Simulation summary

[HSE06+D3(BJ)] SnZnO₂ in Pm: computed energy gap = 0.8 eV
[SevenNet-l3i5 (machine-learned potential)] GeHfO4 in P21/m, -1.5% uniaxial strain along [100]: mean atomic volume = 18 Å³/atom [observed: unstrained GeHfO4 (I41/a): volume 10.34 Å³/atom (diffraction)]